Simulation summary

formula; symmetry; system; theory; remark; result; expt.
hexagonal ordered Zr2BTe0.5Se0.5; P-6m2, No. 187; in the unit cell of Zr4C2TeSe; r2SCAN meta-GGA; -; DOS near EF (about ±0.2 eV) 0.458 states/eV per atom; -
trigonal BaF6V2; P-31m, No. 162; -; M06-SX; not the ground state; maximum local spin moment 2.750 Bohr magnetons; -
rhombohedral Nb4Ti; R-3m, No. 166; -; HSE06 hybrid DFT; -; heat of formation 0.04 eV per atom; -
cubic AgLi4Y; F-43m, No. 216; -; PET-OMat-S (machine-learned potential); -; lowest zone-center optical phonon frequency (negative if imaginary) 77.89 cm-1; -
hexagonal BrCaNSr; P6_3mc, No. 186; -; r2SCAN meta-GGA; -; average volume per atom 22.4 Å^3/atom; -
zinc-blende AlAs; F-43m; at 6 GPa; DFT-LDA; without LO-TO splitting; highest-frequency Γ mode without LO–TO splitting 390 cm-1; AlAs (zinc blende, F-43m) at ambient pressure: highest zone-centre phonon 363 cm⁻¹ (Raman)
orthorhombic AgBF4 (silver tetrafluoroborate); Cmcm, No. 63; -; r2SCAN-L; -; computed electronic band gap 3.39 eV; -
LaAu5; P6/mmm; -; r2SCAN+D3(BJ); -; DOS near EF (about ±0.2 eV) 0.494 states/eV per atom; -